Crystal & Space group & System & expt. & Method & Atomic volume [A^3/atom] \\
\hline
rock-salt LaP & Fm$\bar{3}$m & - & volume 27.34 Å³/atom (diffraction) & r²SCAN+D3(BJ) & 27 \\
B2 TiPt & - & - & volume 16.26 Å³/atom (diffraction) & EAM (force field) & 17 \\
hexagonal Ru$_3$Co & P$\bar{6}$m2 & biaxially strained by +1% in the (0001) plane & - & PBEsol & 13 \\
tetragonal NaTmO$_2$ & I4$_1$/amd & biaxially strained by -1.5% in the (001) plane & - & MACE-MPA-0 (machine-learned potential) & 13 \\
trigonal ScInAlN$_3$ & P3m1 & -3% uniaxial deformation along [1$\bar{1}$00] & - & LDA & 10 \\
monoclinic CoPdSi$_2$ & P2$_1$ & +2.4% uniaxial deformation along [100] & - & r2SCAN & 12 \\
tetragonal FeGa$_3$ & P4$_2$/mnm & biaxially strained by -1.2% in the (001) plane & unstrained FeGa3 (P42/mnm): volume 16.12 Å³/atom (diffraction) & PBEsol & 15 \\
cubic AgTaO$_3$ & Pm$\bar{3}$m & - & AgTaO3 (R3c): volume 12.10 Å³/atom (diffraction) & r2SCAN & 12 \\
trigonal Hf$_2$TiC$_3$ & P$\bar{3}$m1 & - & - & LDA & 11 \\
Hf9Ni5Ge8 & Immm & - & - & PBE & 17 \\
rock-salt RbH & - & - & volume 27.35 Å³/atom (298 K, diffraction) & MACE-MPA-0 (machine-learned potential) & 27 \\
rhombohedral Fe$_2$O$_3$ & R$\bar{3}$c & biaxially strained by -1.5% in the (0001) plane & unstrained Fe2O3 (C2/c): volume 10.07 Å³/atom (293 K, diffraction) & MACE-MPA-0 (machine-learned potential) & 11 \\
orthorhombic Ta$_3$As$_5$ & Pmmm & - & - & PET-MAD-S 1.6 (machine-learned potential) & 17 \\
tetragonal PdCo$_2$Pt$_3$Ni$_2$ & P4mm & - & - & EAM (force field) & 13 \\
trigonal SnGe$_2$SiO$_8$ & P3 & pressure: 15 GPa & - & PBEsol & 15 \\
In4P3As & Cm & +0.5% biaxial strain in the (010) plane & - & PET-OMAD-S (machine-learned potential) & 26 \\
CdHgSTe & P3m1 & - & - & PET-OMat-S (machine-learned potential) & 32 \\
wurtzite AlN & - & - & volume 10.43 Å³/atom (diffraction) & rSCAN & 10 \\
anatase-type ZrO$_2$ & I4$_1$/amd & - & ZrO2 (P21/c): volume 11.88 Å³/atom (diffraction) & LDA & 14 \\
TaCu2Al & P4mm & - & - & PET-OMat-S (machine-learned potential) & 14 \\
Rb2MnSe2 & Ibam & -1.2% biaxial strain in the (100) plane & unstrained Rb2MnSe2 (Ibam): volume 33.13 Å³/atom (diffraction) & PBE & 34 \\
vacancy-ordered double perovskite Rb$_2$PtI$_6$ & - & - & volume 39.20 Å³/atom (diffraction) & SevenNet-l3i5 (machine-learned potential) & 43 \\
trigonal InGa$_2$P$_3$ & P3m1 & - & - & PBEsol & 22 \\
trigonal Cs$_4$RhCuC$_4$ & P$\bar{3}$m1 & biaxially strained by +4.5% in the (11$\bar{2}$0) plane & - & PET-OMat-S (machine-learned potential) & 31 \\